{"formula": "ordered Al₀.₅In₀.₅", "sg": "P4/mmm", "case": "+1.5% uniaxial deformation along [001]", "xc": "GGA-PBE", "volume [A^3/atom]": 22.3}
{"formula": "FeNiPt", "sg": "P3m1", "xc": "GGA-PBEsol", "volume [A^3/atom]": 12.6}
{"formula": "parkerite-type Bi₂Ni₃S₂", "xc": "SevenNet-0 (machine-learned potential)", "volume [A^3/atom]": 18.5, "experimental value": "volume 18.28 Å³/atom (diffraction)"}
{"formula": "ordered CuS₀.₅Se₀.₅", "sg": "P3m1", "xc": "GGA-PBEsol", "volume [A^3/atom]": 17.9}
{"formula": "Sc2In3AlN6", "sg": "Cm", "case": "-3.6% biaxial strain in the (001) plane", "xc": "MACE-MPA-0 (machine-learned potential)", "volume [A^3/atom]": 12.2}
{"formula": "GeN₄Sn₂", "sg": "P2₁/m", "case": "+3% uniaxial deformation along [001]", "xc": "PET-OMat-S (machine-learned potential)", "volume [A^3/atom]": 15.8}
{"formula": "CrNSiW", "sg": "Pmm2", "xc": "SevenNet-0 (machine-learned potential)", "remark": "doubtful: it relaxed to a cell whose proportions differ from the given one's by over 8%", "volume [A^3/atom]": 12.1}
{"formula": "In8P3As5", "sg": "Pm", "case": "Pm order with 42% unlike pairs", "xc": "GGA-PBEsol", "volume [A^3/atom]": 27.2}
{"formula": "ordered Ga₁.₅Al₀.₅O₃", "sg": "Cm", "xc": "PET-OMAD-S (machine-learned potential)", "volume [A^3/atom]": 10.3}
{"formula": "C₂MgTl₂", "sg": "P3̄m1", "xc": "revPBE", "volume [A^3/atom]": 18.0}
{"formula": "Ti2W5", "sg": "Fmmm", "xc": "PET-OMAD-S (machine-learned potential)", "volume [A^3/atom]": 15.7}
{"formula": "MoO₈TaV₂", "sg": "Cmmm", "case": "-1.5% uniaxial deformation along [100]", "xc": "SevenNet-l3i5 (machine-learned potential)", "volume [A^3/atom]": 11.4}
{"formula": "Al₃AsGa₃P₅", "sg": "P1", "case": "at 1.5 gigapascals", "xc": "GGA-PBE", "volume [A^3/atom]": 20.9}
{"formula": "ordered Mo₀.₇₅W₀.₂₅S₂", "sg": "Imm2", "case": "biaxially strained by +1% in the (010) plane", "xc": "GFN1-xTB (tight binding)", "remark": "doubtful: it relaxed to a cell whose proportions differ from the given one's by over 8%", "volume [A^3/atom]": 17.9}
{"formula": "Se", "sg": "Pm3̄m", "xc": "MACE-MPA-0 (machine-learned potential)", "volume [A^3/atom]": 23.5, "experimental value": "Se (P21/c): volume 28.47 Å³/atom (173 K, diffraction)"}
{"formula": "zinc-blende AlP", "sg": "F4̄3m", "case": "biaxially strained by +1% in the (111) plane", "xc": "GFN1-xTB (tight binding)", "volume [A^3/atom]": 21.8}